DFT results

According to DFT (r2SCAN), Ni5ZnP (space group P4/mmm) has a density ρ of 8.23 g/cc, a decomposition energy (negative if stable) of 5 meV/atom, a cohesive energy per atom of 4.34 eV atom⁻¹ and a N(E$_{F}$) of 0.77 per eV per atom.
At the DFT (r2SCAN) level, Ca2BC2N2(CN) (space group P1) shows a computed E$_{g}$ (direct) of 1.39 eV.
According to DFT (r2SCAN), NaLi$_{2}$GdBi$_{2}$ (space group P$\bar{3}$m1, No. 164) has a maximum local magnetic moment of 7.08 μB, a magnetization of 0.00 T and an energy gain of the FM state over the most stable alternative spin configuration of -3 meV per magnetic atom.
According to r²SCAN+U, NaCrVF$_{6}$ (space group P312, No. 149) has a net spin moment of 0.00 Bohr magnetons per atom.
At the DFT (PBE) level, CsTaN$_{2}$ (space group I$\bar{4}$2d, No. 122) shows a volume per atom of 21.8 A^3/atom.
According to hybrid DFT (HSE06), LiLuO$_{2}$ (space group C2/c, No. 15) has a computed E$_{g}$ (direct) of 5.90 eV, a density ρ of 7.42 g/cc and a decomposition energy (negative if stable) of 44 meV/atom.
According to r²SCAN+U, KCr$_{2}$F$_{6}$ (space group P2$_{1}$/c, No. 14) has a computed band gap of 0.87 eV.
At the r²SCAN+U level, Sr4Co2Fe2O11 (space group P2/m) shows a net spin moment of 0.00 Bohr magnetons per atom.
At the PBE+U level, lithium cobalt phosphate (LiCoPO$_{4}$) (space group Pc, No. 7) shows a formation energy from the elements of -2.31 eV atom⁻¹.
According to r²SCAN+U, ZnCrF$_{4}$ (space group P2$_{1}$/c, No. 14) has a formation energy from the elements of -2.63 eV atom⁻¹.
According to hybrid DFT (HSE06), lithium orthoantimonate (Li$_{3}$SbO$_{4}$) (space group P2/c, No. 13) has a computed band gap of 5.19 eV.
According to DFT (PBE), Hf$_{2}$WOs$_{3}$ (space group P6$_{3}$/mmc, No. 194) has a net spin moment of 0.00 Bohr magnetons per atom.
According to DFT (r2SCAN), monoclinic scandium oxyfluoride (space group P2$_{1}$/c, No. 14) has a formation energy from the elements of -4.08 eV atom⁻¹.
At the DFT (r2SCAN) level, EuAsO2I (space group Cmcm) shows a maximum local magnetic moment of 6.75 μB, a magnetization of 0.79 T and an energy gain of the FM state over the most stable alternative spin configuration of 2 meV per magnetic atom.
According to r²SCAN+rVV10, YPaBr$_{8}$ (space group I$\bar{4}$, No. 82) has a formation energy from the elements of -1.76 eV atom⁻¹.
According to r²SCAN+rVV10, Gd$_{2}$FeC$_{2}$Br (space group Amm2, No. 38) has a maximum local magnetic moment of 6.97 μB, a magnetization of 0.00 T, a magnitude of the spin polarisation of the Fermi-level density of states of 0.0 % and an energy gain of the FM state over the most stable alternative spin configuration of -18 meV per magnetic atom.
At the the learned potential PET-MAD, at its own relaxed structure and not DFT's level, LiMgRu$_{2}$P$_{2}$ (space group P4mm, No. 99) shows a MLFF-relaxed volume of 15.46 A^3/atom, a MLFF formation energy at the MLFF-optimized geometry of -0.735 eV atom⁻¹ and an energy above the convex hull after relaxation with a machine-learned potential alone of -12 meV/atom.
At the DFT (r2SCAN) level, Rb$_{3}$CrS$_{4}$ (space group Cmc2$_{1}$, No. 36) shows a formation energy from the elements of -1.12 eV atom⁻¹.
At the r²SCAN+rVV10 level, LiNbO3-type zinc metatitanate (space group R3c, No. 161) shows a computed E$_{g}$ (direct) of 3.31 eV. In experiments on ZnTiO3 (R-3), the band gap is 3.1 eV.
At the hybrid DFT (HSE06) level, Li2Mg3SnTe2 (space group R-3m) shows a computed E$_{g}$ (direct) of 1.03 eV.
According to DFT (r2SCAN), ThNi$_{2}$H$_{6}$ (space group P6/mmm, No. 191) has a net spin moment of 0.00 Bohr magnetons per atom.
At the r²SCAN+U level, Fe$_{2}$OCl$_{4}$ (space group C2/m, No. 12) shows a maximum local magnetic moment of 3.57 μB, a magnetization of 0.00 T and an energy gain of the FM state over the most stable alternative spin configuration of -202.3 meV per magnetic atom.
At the DFT (r2SCAN) level, TiMnBN (space group Cmcm, No. 63) shows a volume per atom of 8.9 A^3/atom.
At the r²SCAN+D4 level, NSF (space group P1, No. 1) shows a decomposition energy (negative if stable) of 274 meV/atom.
According to DFT (r2SCAN), barium monoferrite (BaFe$_{2}$O$_{4}$) (space group P6$_{3}$22, No. 182) has a maximum local magnetic moment of 3.44 μB, a magnetization of 0.00 T and an energy gain of the FM state over the most stable alternative spin configuration of -498 meV per magnetic atom. When BaFe2O4 (gamma, stuffed tridymite, orthorhombic Cmc2_1, Cmc21) is measured, the ordered moment is 3.74 μB (for Fe, 300 K, neutron powder diffraction).
At the r²SCAN+D4 level, niobium tetrabromide (NbBr$_{4}$) (space group Fdd2, No. 43) shows a formation energy from the elements of -0.99 eV atom⁻¹.
According to DFT (r2SCAN), Ca$_{2}$Ni$_{3}$Si$_{5}$ (space group Ibam, No. 72) has a computed band gap of 0.00 eV.
According to DFT (r2SCAN), LiAgSe (space group Fddd, No. 70) has a formation energy from the elements of -0.77 eV atom⁻¹.
At the r²SCAN+rVV10 level, manganese selenide (MnSe) (space group Cm, No. 8) shows a maximum local magnetic moment of 4.25 μB, a magnetization of 0.00 T and an energy gain of the FM state over the most stable alternative spin configuration of -155.5 meV per magnetic atom.
At the r²SCAN, with polar phonons by Feynman's polaron level, La$_{2}$AlO$_{3}$N (space group I4mm, No. 107) shows a large-polaron mass m$_{pol}$ (electrons) of 0.619 mₑ and an effective mass of the large hole polaron of 1.627 mₑ.
According to DFT (PBE), ThIrSb (space group F-43m) has a net spin moment of 0.00 Bohr magnetons per atom.
According to r²SCAN+rVV10, KIrS$_{2}$ (space group P6$_{3}$/mmc, No. 194) has a bulk modulus K of 81 GPa.